AlBN2 [P3m1], under 5 GPa pressure by DFT-PBE → length of lattice vector a 2.839 Å, c-axis lattice parameter 9.342 Å, ρ_calc 3.351 g cm⁻³, mean nearest-neighbour distance 1.656 Å, distance from boron to the closest atom in its first coordination shell 1.517 Å, longest B–X distance (X = first-shell neighbor) 1.720 Å
SnSiGe2 [P3m1] by DFT-PBEsol → formation energy per atom 0.1 eV atom⁻¹
InAgO [Cmme] by DFT-PBEsol → mean atomic volume 18 A^3/atom
Ge2SSe, sheet, +4.8% biaxial strain in its plane by WC (remark: without LO-TO splitting) → maximum zone-center phonon frequency (no LO-TO splitting) 320 cm^-1
beta-gallium nitride by GFN1-xTB (tight binding) → polycrystalline shear modulus in the Voigt-Reuss-Hill approximation 54.43 GPa, modulus of elasticity (Hill average) 137.6 GPa, E − E_WZ -10.82 meV atom⁻¹, VRH Poisson's ratio 0.264, empirical-model Hv 8.219 GPa, v_L (polycrystal) 5.616 km s⁻¹; vs experiment: Knoop hardness = 1830 kgf/mm² (zincblende); GaN (F-43m): Young's modulus = 293 GPa (film, Berkovich nanoindentation); GaN (P63mc): Poisson's ratio = 0.183 (298 K), longitudinal speed of sound = 7.799 km/s (single crystal, average of measured single-crystal elastic constants); GaN (hexagonal, P63mc): shear modulus = 121 GPa (Voigt average of measured single-crystal stiffnesses)
Nb2S5 [Pmmn] by DFT (LDA) → mean atomic volume 24 A^3/atom
AlIn3N4 [Pm-3m], on the lattice of ScIn3N4 by DFT-PBEsol → calculated bandgap energy 0.0 eV
Ru3Pt [Pm-3m] by r2SCAN+rVV10 → mean atomic volume 14 A^3/atom
BiSbTe3, 2D form, biaxial in-plane strain ε = +0.8% by PBE+rVV10L → calculated direct gap E_g,dir 0.996 eV
Ta3NbC4 [Fmmm] by AM05 → mean atomic volume 11 A^3/atom
HgCd3S3Se [P3m1] by PET-OMat-S (machine-learned potential) → B_0 50 GPa
HfZrO3Te, 2D form, uniaxially strained by -1% along a shortest lattice vector by DFT-PBE (remark: doubtful) → EA 4.1 eV